Simulation summary

Rb2ThBr2Cl4 (I4/mmm, No. 139) was studied in r2SCAN+rVV10, where its Bader partial charge averaged over Rb sites equals 0.89 e, its Bader partial charge averaged over Th sites equals 2.52 e, its Bader partial charge averaged over Br sites equals -0.70 e and its Bader partial charge averaged over Cl sites equals -0.73 e. Within r2SCAN+U, Mn<sub>3</sub>O<sub>4</sub>F<sub>2</sub> (P1) is found to have a saturation magnetisation μ_0M_s of 0.87 T. Within r²SCAN, SrGeO<sub>4</sub>H<sub>2</sub> (I-42d) is found to have an abs(C<sub>Q</sub>) for Ge of 4.93 MHz, a highest zero-field quadrupole resonance frequency of the Ge nuclei of 0.821 MHz, an oxygen electric field gradient (V<sub>zz</sub>) of 8.13 ×10²¹ V/m², an O-site field-gradient asymmetry parameter of 0.83, an abs(C<sub>Q</sub>) for O of 5.03 MHz and a highest zero-field quadrupole resonance frequency of the O nuclei of 1.37 MHz. Within r²SCAN, V<sub>5</sub>Pt (C2/m) is found to have a formation energy per atom of -0.32 eV atom⁻¹. Within r²SCAN, BaMg<sub>2</sub>GaSi (I4mm) is found to have an abs(C<sub>Q</sub>) for Mg of 3.31 MHz, a highest zero-field quadrupole resonance frequency of the Mg nuclei of 0.943 MHz, a gallium electric field gradient (V<sub>zz</sub>) of -0.39 ×10²¹ V/m², a Ga-site field-gradient asymmetry parameter of 0.00, an abs(C<sub>Q</sub>) for Ga of 1.63 MHz and a highest zero-field quadrupole resonance frequency of the Ga nuclei of 0.815 MHz. Rb<sub>3</sub>KAu<sub>2</sub>As<sub>2</sub> (Pm) was studied in HSE, where its computed VBM–CBM gap equals 1.55 eV. Within r²SCAN, MnCu<sub>7</sub> (Fm-3m) is found to have a ⟨V<sub>Bader</sub>⟩(Mn) of 11.0 Å^3 and a ⟨V<sub>Bader</sub>⟩(Cu) of 12.0 Å^3. Within r²SCAN, praseodymium pentaphosphide (PrP<sub>5</sub>) (P2<sub>1</sub>/m) is found to have a bulk modulus B<sub>0</sub> of 64 GPa. Ba<sub>2</sub>CaAl<sub>2</sub>Ge<sub>2</sub> (Immm) was studied in r²SCAN, where its germanium electric field gradient (V<sub>zz</sub>) equals 1.43 ×10²¹ V/m², its Ge-site field-gradient asymmetry parameter equals 0.92, its abs(C<sub>Q</sub>) for Ge equals 6.76 MHz and its highest zero-field quadrupole resonance frequency of the Ge nuclei equals 1.05 MHz. Within r²SCAN, Ba<sub>2</sub>NpVO<sub>6</sub> (Fm-3m) is found to have a m<sub>e</sub>* of 3.70 m_e. LaYAuZn (P4mm) was studied in r²SCAN, where its average volume per atom equals 24.6 Å³/atom. BaLaON (Pmc2<sub>1</sub>) was studied in r²SCAN, where its conduction-band density-of-states effective mass equals 0.49 m_e, its effective density of states at the conduction band edge at 300 K equals 8.5e+18 per cm³, its splitting between the lowest and second-lowest conduction bands equals 0.77 eV, its m<sub>h</sub> equals 1.7 m_e, its m<sub>dh</sub>* equals 2.3 m_e and its effective density of states in the valence band at 300 K equals 8.5e+19 per cm³. CrFe3Pt12 (P4/mmm) was studied in r²SCAN, where its per-atom electron population of the occupied Cr(3d) states equals 4.9, its centroid of the occupied Cr 3d PDOS (E<sub>F</sub> = 0) equals -1.98 eV, its per-atom electron population of the occupied Fe(3d) states equals 6.3, its centroid of the occupied Fe 3d PDOS (E<sub>F</sub> = 0) equals -4.15 eV, its per-atom electron population of the occupied Pt(5d) states equals 9.0 and its centroid of the occupied Pt 5d PDOS (E<sub>F</sub> = 0) equals -3.67 eV. Within HSE, Cs2Mn3InF12 (R-3m) is found to have a highest Mn on-site moment magnitude within atom-centered spheres of 3.95 μ_B. Within r²SCAN, Nb<sub>4</sub>AuGaC<sub>2</sub> (P-6m2) is found to have an abs. cross section per particle volume (small sphere in water, 400–700 nm) of 13 μm²/μm³ and an abs. cross section per particle volume (small sphere in water, 700–1350 nm) of 4.4 μm²/μm³. Within r²SCAN, Ta<sub>2</sub>Pt<sub>3</sub>Zn (P4/mmm) is found to have a total DOS at the Fermi energy calculated with SOC of 0.42 per eV per atom and a SOC-corrected cohesive energy of 6.00 eV atom⁻¹. Within r²SCAN, U2CuSb4 (P-4m2) is found to have an average volume per atom of 25.7 Å³/atom. IrPtZn<sub>4</sub>Ge<sub>2</sub> (P-6m2) was studied in r²SCAN, where its 5d-projected local density of states at the Fermi level per eV per iridium atom equals 0.24, its 5d-projected local density of states at the Fermi level per eV per platinum atom equals 0.13, its 3d-projected local density of states at the Fermi level per eV per zinc atom equals 0.004, its 4s-projected local density of states at the Fermi level per eV per germanium atom equals 0.081 and its 4p-projected local density of states at the Fermi level per eV per germanium atom equals 0.22. MnPd<sub>6</sub>Cu (Fm-3m) was studied in r²SCAN, where its interband ε<sub>2</sub> averaged over 800–2500 nm equals 35. Within HSE, CuC<sub>6</sub>O<sub>6</sub>S<sub>2</sub>F<sub>4</sub>·6H<sub>2</sub>O (P-1) is found to have a computed smallest valence-to-conduction band separation at the same k-point of 4.19 eV. Sc<sub>8</sub>PdZn<sub>2</sub> (C2/m) was studied in r²SCAN (remark: metallic, and in good metals electrons carry most of the heat), where its ratio of bulk modulus to shear modulus equals 2.60, its longitudinal acoustic velocity equals 5.01 km/s, its transverse speed of sound equals 2.53 km/s, its Debye-averaged speed of sound equals 2.83 km/s, its Θ<sub>D</sub> equals 304 K and its lower limit of lattice thermal conductivity equals 0.73 W/(m K). lithium tetrachlorogallate (LiGaCl<sub>4</sub>) (P2<sub>1</sub>/c) was studied in r²SCAN, where its lithium electric field gradient (V<sub>zz</sub>) equals 0.038 ×10²¹ V/m², its Li-site field-gradient asymmetry parameter equals 0.54, its abs(C<sub>Q</sub>) for Li equals 0.037 MHz, its highest zero-field quadrupole resonance frequency of the Li nuclei equals 0.019 MHz, its gallium electric field gradient (V<sub>zz</sub>) equals 2.75 ×10²¹ V/m² and its Ga-site field-gradient asymmetry parameter equals 0.84. Experimentally, CeRhSb (Pnma) has a volume of 22.53 Å³/atom (293 K, diffraction). CeRhSb (Pnma) was studied in r²SCAN, where its average volume per atom equals 22.6 Å³/atom. Rb3HgNi2F9 (P-3m1) was studied in r2SCAN+U, where its in-plane (ab) hole effective mass equals 4.3 m_e and its hole mass parallel to the c-axis equals 5.1 m_e.